Calculations on tetragonal Rh3CuGa4 [I4/mmm] with MACE-MPA-0 (machine-learned potential) (remark: doubtful: it relaxed to a cell whose proportions differ from the given one's by over 8%) yield an incompressibility of 157 GPa.
Calculations on cubic MnTe (manganese(II) telluride) [F-43m] with r2SCAN yield an incompressibility of 43 GPa. When MnTe (F-43m) is measured, the bulk modulus is 37 GPa (film, from Brillouin-scattering elastic constants).
Calculations on tetragonal ZnPbSe2 [P4/mmm] with PBEsol yield an incompressibility of 60 GPa.
With PET-MAD-S 1.6 (machine-learned potential), we obtain for tetragonal SrRu2GeP [I4mm] an incompressibility of 70 GPa.